First-principles data

GGA-PBEsol predicts that RuCo3GeSi3 (R3) has a formation energy of -0.56 eV/atom.

rVV10 predicts that ScBN<sub>2</sub> (P-3m1) has a lowest ω<sub>opt</sub>(Γ) (< 0 if imaginary) of -88.32 cm-1.

PET-OMat-S (machine-learned potential) predicts that WMoN<sub>2</sub> (P-3m1) (+5.4% shear, axes [0001] and [11-20]) has an E<sub>strain</sub> of 25.98 meV/atom and a shear component of the stress tensor of 14.99 GPa.

r²SCAN predicts that stibiocolumbite (SbNbO<sub>4</sub>) has a lowest ω<sub>opt</sub>(Γ) (< 0 if imaginary) of 44.72 cm-1, an average high-frequency dielectric constant of 5.619 and a polarization-averaged long-wavelength refractive index of 2.370. As measured, it has a refractive index of 2.42 (stibiocolumbite, at 589 nm, least principal value).

GGA-PBEsol gives Li<sub>4</sub>YNbO<sub>6</sub> (C2) a m<sub>h</sub>* (harmonic average over directions) of 1.764 m₀.

vdW-DF gives ZrO2 (P42/nmc) (+3.6% biaxial strain in the (001) plane) an E<sub>strain</sub> of 45.42 meV/atom and a direction-averaged in-plane stress σ<sub>ip</sub> (positive for tension) of 15.94 GPa.

PBE+D3 gives Be<sub>3</sub>ZnS<sub>3</sub>Se (R3m) a m<sub>h</sub>* (harmonic average over directions) of 0.442 m₀.

HSE06@PBE predicts that Pb<sub>3</sub>Cd<sub>2</sub>Se<sub>5</sub> (C2/m) (biaxially strained by +2% in the (001) plane, cell otherwise fixed) has a calculated E<sub>g</sub> (direct) of 1.710 eV.

revPBE gives BaCaTi<sub>2</sub>O<sub>6</sub> (I-42m) a calculated E<sub>g</sub> (direct) of 2.106 eV.

GLLB-SC gives MgTa2O6 (P42/mnm) (+1.6% uniaxial strain along [001]) a calculated VBM–CBM gap of 5.29 eV. In the lab, unstrained MgTa2O6 (P42/mnm) shows a band gap of 4.28 eV (absorption edge in optical transmission).

GGA-PBE predicts that HfZrCoP (P2<sub>1</sub>/m) (uniaxial strain ε = -0.75% along [100]) has a volume per atom of 16.4 Å3/atom.

rev-vdW-DF2 gives an atomically thin sheet of Ge<sub>2</sub>SeS a calculated E<sub>g</sub> (direct) of 1.076 eV.

r²SCAN predicts that LaLuTi<sub>2</sub>O<sub>6</sub> (I-42m) has a formation energy of -3.39 eV/atom.

PET-MAD-S 1.6 (machine-learned potential) predicts that zinc diselenide (ZnSe<sub>2</sub>) (P-3m1) (remark: doubtful: it includes the strain energy of another functional's geometry) has a formation energy of -0.14 eV/atom.

optB88-vdW predicts that hcp Au (P63/mmc) (+0.5% biaxial strain in the (11-20) plane) (remark: doubtful) has a D(E) averaged from about 0.2 eV below to about 0.2 eV above E<sub>F</sub> of 0.294 states/eV per atom.

r²SCAN+SOC predicts that ZrAl3-type Pd<sub>3</sub>Tl (remark: doubtful) has a D(E) averaged from about 0.2 eV below to about 0.2 eV above E<sub>F</sub> of 0.272 states/eV per atom.

GGA-PBEsol predicts that Ba<sub>3</sub>ZrSn<sub>2</sub>O<sub>9</sub> (P4/mmm) has a lowest ω<sub>opt</sub>(Γ) (< 0 if imaginary) of 74.77 cm-1.

GGA-PBE predicts that NbWMo<sub>2</sub> (Fm-3m) has a volume per atom of 16.4 Å3/atom.

GGA-PBE predicts that Y<sub>2</sub>Sc<sub>2</sub>InN<sub>5</sub> (I4/mmm) (biaxially strained by +1% in the (001) plane, cell otherwise fixed) has an average nearest-neighbour interatomic distance of 2.284 Å, a shortest In nearest-neighbour distance of 2.390 Å and a longest In–X distance (X = first-shell neighbor) of 2.514 Å.

GFN1-xTB (tight binding) gives Bi<sub>5</sub>SbSe<sub>2</sub>Te<sub>7</sub> (P3m1) a volume per atom of 29.0 Å3/atom.

GGA-PBEsol predicts that ZnBa2Ca2Pd3O8 (P4/mmm) has a D(E) averaged from about 0.4 eV below to about 0.4 eV above E<sub>F</sub> of 0.230 states/eV per atom.

GGA-PBE predicts that CsKNO8I (I-4m2) (-1.2% uniaxial strain along [110]) has a mean lateral strain ε<sub>lat</sub> of 0.502 %.

PBE0@PBE gives YAl<sub>5</sub>N<sub>6</sub> (P-3m1) a calculated VBM–CBM gap of 2.12 eV.

PBE+D3(BJ) gives LiAlI4 (I41md) a volume per atom of 36.4 Å3/atom.

GGA-PBE predicts that cubic barium chloride has a lowest ω<sub>opt</sub>(Γ) (< 0 if imaginary) of 116.1 cm-1, an average high-frequency dielectric constant of 2.880, a polarization-averaged long-wavelength refractive index of 1.697 and a signed birefringence (n<sub>ε</sub> − n<sub>ω</sub>) of 0.000. In experiments on BaCl2 (α, Pnma), the refractive index is 1.736.

PBE+rVV10L gives an atomically thin sheet of NbWS<sub>2</sub>Se<sub>2</sub> a D(E) averaged from about 0.2 eV below to about 0.2 eV above E<sub>F</sub> of 0.421 states/eV per atom.

GGA-PBEsol gives dimanganese phosphide (Mn<sub>2</sub>P) (P-62m) (non-spin-polarized) an energy relative to the FM-initialized state of 80.28 meV per Mn atom.

GW (G₀W₀@PBE) gives WMoO<sub>4</sub> (P-6m2) a calculated VBM–CBM gap of 1.02 eV.

optB88-vdW predicts that orthorhombic calcium chloride (Pnnm) (remark: without LO-TO splitting) has a highest Γ-point phonon frequency of 250 cm-1.

PET-OMAD-S+D3(BJ) (machine-learned potential) predicts that GaB<sub>5</sub>N<sub>6</sub> (P-62m) has a polycrystalline shear modulus in the Voigt-Reuss-Hill approximation of 67.04 GPa, a Hill-averaged Young's modulus of 171.3 GPa, an elastic constant C<sub>11</sub> of 738.7 GPa, an elastic constant C<sub>12</sub> of 276.2 GPa, an elastic constant C<sub>13</sub> of 2.18 GPa and an elastic constant C<sub>33</sub> of 28.20 GPa.

PBE0@PBE gives AlB5N6 (R32) (+1% biaxial strain in the (0001) plane) a calculated VBM–CBM gap of 5.85 eV.

GFN1-xTB (tight binding) predicts that Zr2Se3S (Cm) (+1% biaxial strain in the (100) plane) (remark: doubtful: it relaxed to a cell whose proportions differ from the given one's by over 8%) has an E<sub>strain</sub> of 1.439 meV/atom and a direction-averaged in-plane stress σ<sub>ip</sub> (positive for tension) of 0.946 GPa.